Simulation summary

compound, space group, method, static dielectric constant ε0, measured
LaVP2O8, "C2, monoclinic", r²SCAN+U and HSE06, 12, -
La4N2Te2Se, "C2/m, monoclinic", r²SCAN and r²SCAN+rVV10, 20, -
Fe6MnBa7F34, "C2/m, monoclinic", r²SCAN+U and HSE06, 11, -
Bi2Mg2Ca, "P-3m1, trigonal", r²SCAN and r²SCAN+rVV10, 17, -
Ba4O3, "P-43m, cubic", r²SCAN and r²SCAN+rVV10, 22, -
wolframite-type InVO4, P2/c, r²SCAN, 30, -
ε-indium monoselenide, -, r²SCAN and r²SCAN+rVV10, 10, InSe (phase not stated): static permittivity 10.6
CuMg14NiO16, P4/mmm, r²SCAN+U and HSE06, 10, -
La2MgSnO6, P21/c, r²SCAN, 22, "static permittivity 19.7 (powder, Hakki-Coleman microwave resonator)"
PdBaO3, "P63cm, hexagonal", r²SCAN, 14, -
TiNd2O5, "Pnma, orthorhombic", r²SCAN, 17, -
Ca5Sn2As6, Pbam, r²SCAN and r²SCAN+rVV10, 19, -
SrGa2P4O14, "P-1, triclinic", r²SCAN, 9, -
V3Ba2O9, "P21, monoclinic", PBEsol+U, 14, -
Ca2SnS4, Pnma, r²SCAN and r²SCAN+rVV10, 8, -
UTm6O12, "R-3, rhombohedral", r²SCAN, 15, -